Simulation summary

| crystal | symmetry | case | functional | remark | result | measured |
|---|---|---|---|---|---|---|
| InAl2As3 | I-4m2 | (100) surface, 6.2 Å film | HSE06@PBE | - | electron affinity 4.7 eV | - |
| cubic cadmium fluoride | - | (110)-oriented surface, 5.8 Å slab | PBEsol | - | VBM depth below vacuum 7.2 eV | CdF2 (Fm-3m): ionisation energy 11.7 eV (photoemission threshold, Ar-sputtered and annealed surface, UPS) |
| hexagonal LaPt$_{2}$Zn | P6$_{3}$/mmc, #194 | - | PBEsol | - | cell length a 5.549 Å; c-axis length 16.56 Å | - |
| hexagonal boron phosphide | P6$_{3}$/mmc, #194 | 2D slab, 1-layer slab | rSCAN | - | calculated min. direct gap 1.063 eV | BP (F-43m): smallest direct gap 4.25 eV (film, photo- and electroreflectance) |
| tetragonal V$_{5}$S$_{4}$ | I4/m, #87 | (110)-oriented surface, 6.3 Å slab | PET-OMat-S (machine-learned potential) | - | surface formation energy 0.8 J/m2 | - |
| Sn3S5Se | Cm | - | GLLB-SC | - | calculated bandgap 1.9 eV | - |
| trigonal HfSnSe$_{4}$ | P$\bar{3}$m1, #164 | neutral hydrogen interstitial, calculated in a cell of 24 atoms | PBE+D3(BJ) | - | max. displacement of host atoms 0.357 Å | - |
| cubic VCo$_{2}$Sn | Fm$\bar{3}$m, #225 | (110)-oriented surface, 6.3 Å slab | PET-OMat-S (machine-learned potential) | - | surface formation energy 1.5 J/m2 | - |
| orthorhombic lead(II) oxide | - | 2D slab, number of layers: 4 | r²SCAN+rVV10 | - | VBM depth below vacuum 5.0 eV | - |
| monoclinic CrAlB$_{3}$ | Cm, #8 | - | PBEsol | - | cell length a 7.312 Å; length of lattice vector b 2.940 Å; c-axis length 4.747 Å | - |
| TaNbMoP3 | R3 | As substituting for P, 1 in 12 | PBEsol | - | density of states within about 0.4 eV of the Fermi energy 0.378 states/eV per atom | - |
| orthorhombic Y$_{2}$Ni$_{2}$Ge | Immm, #71 | - | PET-OMat-S (machine-learned potential) | - | ΔH$_{f}$ -0.6 eV/atom | - |
| rhombohedral LiSbTi$_{2}$S$_{6}$ | R3, #146 | neutral sulfur self-interstitial, 30-site supercell, all Δμ = 0 relative to the elemental phases | LDA | doubtful: it includes the strain energy of another functional's geometry | E$_{f}$ 0.1 eV | - |
| orthorhombic NbMnP | Pnma, #62 | (010)-oriented surface, 3.6 Å slab | PBEsol | - | mean nearest-neighbor separation 2.378 Å; film thickness measured between the outermost atomic centers 2.308 Å; shortest interatomic contact 2.344 Å | - |
| tetragonal Hf$_{4}$SnGeSi$_{2}$O$_{16}$ | P$\bar{4}$m2, #115 | - | r2SCAN | doubtful | hole effective mass m$_{h}$* harmonically averaged over directions 3.040 m_e | - |
| trigonal PbGeC$_{2}$ | P3m1, #156 | neutral missing lead atom (site 1 of 2), calculated in a cell of 32 atoms | PBEsol | doubtful | M$_{tot}$ per cell 0.441 Bohr magnetons; largest atomic spin magnetic moment 0.098 Bohr magnetons | - |
| rhombohedral ordered KCl$_{0.8}$Br$_{0.2}$ | R$\bar{3}$m, #166 | - | PBE+D2 | - | calculated widest band gap in the vicinity of the Fermi level 4.500 eV; calculated ε(lowest unoccupied) − ε(highest occupied) 4.500 eV | - |
| tetragonal ZrGeSb | P4/nmm, #129 | (101)-oriented surface, 3.5 Å slab | LDA | - | workfunction 4.5 eV | - |
| B20 cobalt monogermanide | - | - | SevenNet-l3i5+D3(BJ) (machine-learned potential) | - | ΔH$_{f}$ -0.3 eV/atom | - |
| cubic strontium titanate | - | substitutional nitrogen on the oxygen site, with 16.7% nitrogen | PBEsol | - | cell length a 3.913 Å; average bond length at the dopant site (2 nearest neighbors) 1.984 Å; ΔV/V (per-atom volumes) 1.993 % | - |
| tetragonal hafnium oxide | - | (100)-oriented surface, 8.9 Å slab | CHGNet 0.3.0 (machine-learned potential) | - | surface formation energy 1.2 J/m2 | - |
| Ga3AsSb2 | P3m1 | neutral As vacancy, 24-atom cell | PBE | - | average outward relaxation of the first-neighbor shell around the defect -0.195 Å; max. displacement of host atoms 0.936 Å | - |
| orthorhombic NbW$_{2}$O$_{8}$ | Amm2, #38 | - | PBE | - | ΔH$_{f}$ -2.3 eV/atom | - |
| triclinic ScInSiGeO$_{7}$ | P1, #1 | - | r2SCAN | doubtful: the cell and its end members may not have kept one structure | alloy formation enthalpy from the C2 parent compounds ScInSi$_{2}$O$_{7}$ and ScInGe$_{2}$O$_{7}$ 5.158 meV/atom | - |